Simulation summary

[DFT (PBEsol)] Co2Sc3Ge3 in Cmcm, #63: atomic volume = 15.9 Å³/atom; vs observed: volume 16.76 Å³/atom (diffraction)
[hybrid DFT (HSE06)] InAgTeS in I2_12_12_1, #24: atomic volume = 29.2 Å³/atom
[DFT (r2SCAN)] V2Ti3Ge3 in P6_3/mcm, #193: atomic volume = 15.1 Å³/atom
[hybrid DFT (HSE06)] YTa3O9 in P21/m: atomic volume = 11.6 Å³/atom
[DFT (r2SCAN)] pyrochlore Mn2Y2O7: atomic volume = 11.0 Å³/atom; vs observed: volume 11.06 Å³/atom (298 K, diffraction)
[r2SCAN+rVV10] NaB3H8 (sodium octahydrotriborate) in Pmn2_1, #31: atomic volume = 8.0 Å³/atom; vs observed: volume 8.70 Å³/atom (173 K, diffraction)
[DFT (r2SCAN)] AlSiAs in R3m, #160: atomic volume = 22.1 Å³/atom
[hybrid DFT (HSE06)] ordered Mg0.5Cd0.5O in Pna2_1, #33: atomic volume = 13.8 Å³/atom
[DFT (r2SCAN)] NbZrTe4 in C2/m, #12: atomic volume = 30.2 Å³/atom
[DFT (PBEsol)] AlZn3Zr2 in R-3m, #166: atomic volume = 16.4 Å³/atom
[DFT (r2SCAN)] Mn17Fe12 in I-43m: atomic volume = 13.1 Å³/atom
[r2SCAN+rVV10] skutterudite cobalt triantimonide: atomic volume = 22.9 Å³/atom; vs observed: volume 23.69 Å³/atom (diffraction)